Simulation summary

Within BLYP, monoclinic zirconium dioxide (#14) is found to have a shear modulus (isotropic average) of 82.9 GPa, an isotropic Young's modulus of 216 GPa, an isotropic transverse contraction ratio of 0.301, a C11 of 312 GPa, a C12 of 135 GPa and a C13 of 102 GPa. As measured, it has a shear modulus of 97 GPa (baddeleyite), a Young's modulus of 240 GPa (monoclinic, ceramic) and a Poisson's ratio of 0.3 (monoclinic, ceramic).

K2CuNbS4 (Fddd) was studied in r2SCAN0, where its volume equals 26.6 A^3/atom. When K2CuNbS4 (Fddd) is measured, the volume is 26.50 Å³/atom (diffraction).

aluminum tribromide (#14) was studied in DFT-LDA, where its ΔHf equals -1.04 eV per atom. In experiments on it, the formation enthalpy is -527.2 kJ/mol (monoclinic, 298 K).

EuIr2Si2 (#139) was studied in r2SCAN meta-GGA, where its lattice constant a equals 4.101 Å and its unit-cell edge length c equals 10.162 Å. In experiments on it, a = 4.074, c = 10.108 Å (diffraction).

Nd3Te4 (I-43d) was studied in SCAN, where its ΔHf equals -1.58 eV per atom.

monoclinic cupric oxide was studied in BLYP (remark: without LO-TO splitting), where its highest optical phonon frequency at Γ equals 503 cm-1. In the lab, it shows a highest zone-centre phonon of 633.5 cm⁻¹ (monoclinic tenorite, powder, in situ Raman).

scacchite (manganese chloride) (#166) was studied in r2SCAN meta-GGA (remark: in its own antiferromagnetic order), where its net spin moment equals 0.00 Bohr magnetons per atom.

Within AM05, zincblende zinc sulphide (#216) (remark: without LO-TO splitting) is found to have a highest optical phonon frequency at Γ of 273 cm-1. Measurements on ZnS (F-43m) find a highest zone-centre phonon of 277 cm⁻¹ (Raman scattering at room temperature).

chalcopyrite CdGeAs2 (I-42d) was studied in revPBE, where its longitudinal sound speed cl equals 4.02 km s⁻¹, its shear sound velocity equals 2.26 km s⁻¹ and its TD equals 247 K. In the lab, it shows a longitudinal speed of sound of 3.78 km/s and a Debye temperature of 241 K (calorimetric, specific heat).

Within optB86b-vdW, NaCl-type cerium monosulfide is found to have a ΔHf of -2.12 eV per atom. In the lab, CeS (Fm-3m) shows a formation enthalpy of -459.4 kJ/mol, or -2.381 eV/atom (298 K).

Within MS2, titanium beryllide (#139) is found to have a ΔHf of -0.13 eV per atom.

chalcopyrite AgGaSe2 (I-42d) was studied in RPBE, where its ΔHf equals -0.44 eV per atom. Experimentally, it has a formation enthalpy of -239.4 kJ/mol (298 K, EMF).

cristobalite-type boron phosphate (using the r²SCAN-relaxed structure) was studied in G0W0 and the Bethe-Salpeter equation, for the lowest exciton, which may be dark or indirect (remark: estimated for the indirect exciton, with the direct one at 10.22 eV), where its computed Eg^opt equals 9.96 eV.

cubic dysprosia was studied in revTPSS, where its ΔHf equals -3.60 eV per atom. Experimentally, Dy2O3 (Ia-3) has a formation enthalpy of -1860 kJ/mol.

Within HSE06 hybrid DFT, NaCl-type ytterbium monosulfide is found to have a C33 of 140 GPa, a C44 of 36.0 GPa and a C66 of 36.0 GPa.

Within r2SCANh, strontium hexaferrite (#194) is found to have a computed band-gap energy of 2.16 eV. Experimentally, SrFe12O19 (P63/mmc) has a smallest direct gap of 1.7 eV.

Within PBEsol with ACBN0's U's, BaI4O12Pd (#1) (using the r²SCAN-relaxed structure) is found to have a computed band-gap energy of 2.49 eV. Experiment gives it a band gap of 1.97 eV (UV-vis diffuse reflectance).

Within MS2, tetragonal dimolybdenum nitride is found to have a volume of 11.8 A^3/atom. Experimentally, Mo2N (I41/amd) has a volume of 11.76 Å³/atom (diffraction).

Within vdW-DF3-opt2, AuSi3Sr (#107) is found to have a volume of 19.4 A^3/atom.

rocksalt cerium nitride was studied in LAK, where its ΔHf equals -1.63 eV per atom. Experimentally, CeN (Fm-3m) has a formation enthalpy of -326.4 kJ/mol (cubic, 298 K).

Within B3LYP, B4Be4Na2O11 (#1) (using the r²SCAN-relaxed structure) is found to have a computed min. direct gap of 7.17 eV.

Within vdW-DF3-opt2, CeOs4P12 (Im-3) is found to have a net spin moment of 0.00 Bohr magnetons per atom.

Within r2SCAN meta-GGA, cubic perovskite STO (based on the r²SCAN-rVV10 crystal structure) is found to have an ε_inf of 5.63. Experimentally, it has an electronic permittivity of 6.1 (refractive index squared).

cubic lutetium dihydride was studied in MS2, where its lattice constant a equals 4.985 Å. In experiments on it, a = 5.033 Å (fluorite type).